silver monofluoride (AgF) (No. 221) was studied in DFT (PBEsol), where its volume equals 12.9 Å³ per atom. Measurements on AgF (Fm-3m) find a volume of 14.89 Å³/atom (diffraction).